DFT results

r2SCAN run on TiYbGe in P4/nmm finished: E_f = -0.69 eV atom⁻¹
r2SCAN+rVV10 run on Rb2SbBrCl4 in P1 finished: mean atomic volume = 31.6 A^3/atom
r2SCAN run on MoHf4As3 in I4/mcm finished: E_f = -0.69 eV atom⁻¹
PBE run on Ta5Si2B in Fmmm finished: mean atomic volume = 15.1 A^3/atom
r2SCAN+U run on Li4CoO5 in P63/mmc finished: E_f = -1.59 eV atom⁻¹
GW (G0W0 from r2SCAN) run on MgBaSe2 in R-3m, start: r²SCAN finished: calculated bandgap energy = 3.28 eV
r2SCAN+U run on BaMn3O4 in P63mc finished: density ρ = 4.85 g/cm³, energy above the convex hull of competing phases = 91 meV atom⁻¹
HSE06 run on ZrTiO4 in I41/amd finished: calculated bandgap energy = 5.16 eV; vs experiment: ZrTiO4 (alloy, Pbcn): band gap 3.65 eV (diffuse reflectance at room temperature)